compound, symmetry, experimental value, functional, result
CrTa16Mo7O48, "P1, triclinic", -, r²SCAN+U, volume 11.9 Å³ per atom
CdAl2O4, "Pnma, orthorhombic", "CdAl2O4 (phase not stated): formation enthalpy -1919 kJ/mol, or -2.8413 eV/atom (298 K)", DFT (r2SCAN), formation energy -2.67 eV per atom
B4As4S7, "P-1, triclinic", -, r²SCAN+D4, shear modulus 18 GPa; Young's modulus 45 GPa
ZnInAl2AsSe4, "C2, monoclinic", -, r²SCAN+rVV10, bulk modulus 49 GPa
TaMo7Ge4Si12, "P4/mmm, tetragonal", -, DFT (r2SCAN), volume 14.4 Å³ per atom
Yb4As3, I-43d, -, DFT (r2SCAN), formation energy -1.51 eV per atom
TiGe23N32(1 1 0) surface, "C2/m, monoclinic", -, DFT (r2SCAN), surface energy 2.08 J/m²
Mg2InSbO6, "R3, rhombohedral", -, DFT (r2SCAN), volume 11.2 Å³ per atom
Ba3Hf2TaNbO12, "R3m, rhombohedral", -, hybrid DFT (HSE06), theoretical least direct gap 3.88 eV; density 7.55 g/cm³; energy above competing phases 35 meV/atom
CuScHf2N4, "P63/mmc, hexagonal", -, DFT (r2SCAN), bulk modulus 209 GPa
Li11CuMo6O24, "P1, triclinic", -, hybrid DFT (HSE06), volume 13.7 Å³ per atom
SrTa2O6, Pnma, -, "a hybrid's calculation of manganese's light (HSE06 ΔSCF on r²SCAN+U's structure, scaled to measurement)", energy of Mn²⁺'s emission 2.13 eV